DFT results

According to r2SCAN, from the optical spectrum, La4GeAsTe2 (P2/m) has an ωp,intra of 3.02 eV.
At the r2SCAN+rVV10, from the optical spectrum level, Cu5S4 (I-42m) shows an ωp,intra of 4.05 eV.
According to r2SCAN+rVV10, from the optical spectrum, TaS2 (P-6m2) has an ωp,intra of 2.26 eV. Measurements on TaS2 (P63/mmc) find a plasma energy of 2.98 eV (roughly, in the basal plane, from the integrated optical conductivity, on a single crystal).
At the r2SCAN, from the optical spectrum level, Sr2RuNbO6 (P21/c) (wavelength: 633, thickness: 10) shows an ωp,intra of 2.12 eV.